Simulation summary

PBE gives a neutral C interstitial (C_i) in TiHfCN (#166) (32-atom cell) a D(E) averaged from about 0.4 eV below to about 0.4 eV above EF of 0.310 states/eV per atom.
vdW-DF-cx predicts that a neutral O monovacancy (V_O) in monoclinic NaOH (24-atom cell, from the pure elements) (remark: doubtful: it includes the strain energy of another functional's geometry) has a ΔEf of 3.67 eV.
r²SCAN gives a Si substitutional on B (Si_B) in BPS4 (#82) (1 in 5) a unit-cell edge length a of 5.363 angstrom, a c of 8.175 angstrom, an average distance from the dopant site to its 4 nearest neighbors of 2.125 angstrom and a change in average atomic volume of 2.794 %.
PBE gives the (010) surface of Ni2GeSi (Pmn21) (10.5 Å film) (remark: doubtful: it includes the strain energy of another functional's geometry) a surface energy σ of 1.59 J/m2.
revPBE predicts that a (100) slab of TiVGe2Si2 (#5) (4.2 Å film) has a D(E) averaged from about 0.2 eV below to about 0.2 eV above EF of 0.552 states/eV per atom.
LDA predicts that rock-salt YSe (#225) has an average volume per atom of 22.5 Å3/atom. Experiment gives YSe (Fm-3m) a volume of 23.19 Å³/atom (diffraction).
revPBE predicts that a (010) slab of Mg2CdO3 (#71) (4.5 Å film) has an electron affinity (EA) of 2.98 eV.
PBEsol predicts that a Ta substitutional on Mo (Ta_Mo) in W3Mo2 (#139) (1 in 10) has a unit-cell edge length a of 3.149 angstrom, a c of 15.74 angstrom, an average distance from the dopant site to its 8 nearest neighbors of 2.740 angstrom and a change in average atomic volume of 0.453 %.
WC predicts that a (11-20) slab of Zn5SeTe4 (#160) (6.4 Å film) has an electron affinity (EA) of 3.58 eV.
RPBE gives a (001) slab of rock-salt InP (#225) (10.9 Å film) (remark: doubtful: it includes the strain energy of another functional's geometry) a surface energy σ of 0.19 J/m2. Measurements on InP (F-43m) find a surface energy of 0.86 J/m² (single crystal, (110) face, indentation bend fracture).
r2SCAN+D3(BJ) gives a Br substitutional on S (Br_S) (site 2 of 6) in TaMo3S6Se2 (#6) (1 in 12) a D(E) averaged from about 0.4 eV below to about 0.4 eV above EF of 0.146 states/eV per atom.
r2SCAN+D3(BJ) predicts that In2AlP3 (#44) has a computed band gap of 1.88 eV.